{"compound": "Nb4Ag3", "space_group": "P6/mmm", "method": "HSE", "mean atomic volume [A^3/atom]": 17.7}
{"compound": "CsSrCO3F", "space_group": "P-6m2", "system": "biaxial ε∥ = +0.75%, (11-20) plane", "method": "r²SCAN", "mean atomic volume [A^3/atom]": 17.8}
{"compound": "LaIrGe", "space_group": "P4/nmm", "method": "r²SCAN+rVV10", "mean atomic volume [A^3/atom]": 21.7}
{"compound": "Sr2FeO2F2", "space_group": "I4/mmm", "method": "PET-OMat-S (machine-learned potential)", "mean atomic volume [A^3/atom]": 15.4}
{"compound": "Ti3W", "space_group": "Pm-3n", "method": "TM", "mean atomic volume [A^3/atom]": 16.5}
{"compound": "YBi2O4Br", "space_group": "P4/mmm", "method": "rMS-RPBEl", "mean atomic volume [A^3/atom]": 18.0, "experiment": "volume 17.10 Å³/atom (diffraction)"}
{"compound": "WPt2Cu", "space_group": "P4/mmm", "system": "biaxial ε∥ = +0.75%, (100) plane", "method": "r²SCAN", "mean atomic volume [A^3/atom]": 14.5}
{"compound": "Ti2GeAsTe2", "space_group": "P-4m2", "method": "LDA", "mean atomic volume [A^3/atom]": 19.9}
{"compound": "TiNbAl", "space_group": "P63/mmc", "method": "WC", "mean atomic volume [A^3/atom]": 16.4}
{"compound": "wolframite-type NiMoO4", "space_group": "P2/c", "system": "biaxial ε∥ = -1%, (001) plane", "method": "r²SCAN+rVV10", "remark": "not the ground state", "mean atomic volume [A^3/atom]": 10.2}
{"compound": "SrPtGe3", "space_group": "I4mm", "system": "+2.4% uniaxial deformation along [001]", "method": "r²SCAN+SOC", "mean atomic volume [A^3/atom]": 20.7}
{"compound": "K2BaSnI6", "space_group": "R3", "method": "GGA-PBEsol", "mean atomic volume [A^3/atom]": 47.1}
{"compound": "LaCN2Cl", "space_group": "P21/m", "method": "PET-MAD-S 1.6 (machine-learned potential)", "mean atomic volume [A^3/atom]": 16.1, "experiment": "volume 15.92 Å³/atom (diffraction)"}
{"compound": "CdSc4C2S", "space_group": "P-6m2", "method": "GGA-PBEsol", "mean atomic volume [A^3/atom]": 16.6}
{"compound": "Li3PSe3S", "space_group": "Cm", "method": "r²SCAN", "mean atomic volume [A^3/atom]": 22.1}
{"compound": "TaAgAl", "space_group": "Imma", "method": "MACE-MPA-0 (machine-learned potential)", "mean atomic volume [A^3/atom]": 16.4}
{"compound": "In4PNSb2", "space_group": "Amm2", "method": "GGA-PBEsol", "mean atomic volume [A^3/atom]": 26.6}
{"compound": "Li3Tl2Br5", "space_group": "C2/m", "system": "biaxial ε∥ = -0.5%, (001) plane", "method": "GGA-PBEsol", "mean atomic volume [A^3/atom]": 26.5}
{"compound": "Lu2MnCo2", "space_group": "Immm", "method": "GGA-PBEsol", "mean atomic volume [A^3/atom]": 16.0}
{"compound": "ordered Sn0.25Ge0.75", "space_group": "R3m", "system": "biaxial ε∥ = +1.5%, (0001) plane", "method": "GGA-PBEsol", "mean atomic volume [A^3/atom]": 26.3}
{"compound": "Cs2MnCl5Br", "space_group": "I4mm", "method": "r²SCAN", "mean atomic volume [A^3/atom]": 30.9}
{"compound": "Cs2K2BeAs2", "space_group": "R-3m", "method": "HISS", "mean atomic volume [A^3/atom]": 39.2}
{"compound": "ordered CGe0.5Si0.5", "space_group": "P3m1", "method": "r²SCAN", "mean atomic volume [A^3/atom]": 12.5}
{"compound": "RbKCu2Se2", "space_group": "P-3m1", "method": "LDA", "mean atomic volume [A^3/atom]": 23.5}
{"compound": "ordered Rb2S0.5Se0.5", "space_group": "P4/mmm", "method": "HSE", "mean atomic volume [A^3/atom]": 41.5}
{"compound": "SrAg5Zn", "space_group": "I-4m2", "method": "r²SCAN", "mean atomic volume [A^3/atom]": 19.8}
{"compound": "TiRh2Ge", "space_group": "I4/mmm", "method": "SevenNet-0 (machine-learned potential)", "mean atomic volume [A^3/atom]": 14.5}
{"compound": "Cs2CuAuI6", "space_group": "I4/mmm", "method": "MACE-MPA-0 (machine-learned potential)", "mean atomic volume [A^3/atom]": 43.3}
{"compound": "rock salt MgSe", "space_group": "Fm-3m", "method": "PET-OMAD-S (machine-learned potential)", "mean atomic volume [A^3/atom]": 20.2}
{"compound": "ordered Rb1.25K0.75S", "space_group": "Pm", "method": "r²SCAN", "mean atomic volume [A^3/atom]": 33.5}
{"compound": "Zr4RhCu", "space_group": "Cmmm", "method": "MACE-MPA-0 (machine-learned potential)", "mean atomic volume [A^3/atom]": 19.4}
{"compound": "La3RuSb", "space_group": "Pm-3m", "method": "MACE-MPA-0 (machine-learned potential)", "mean atomic volume [A^3/atom]": 31.9}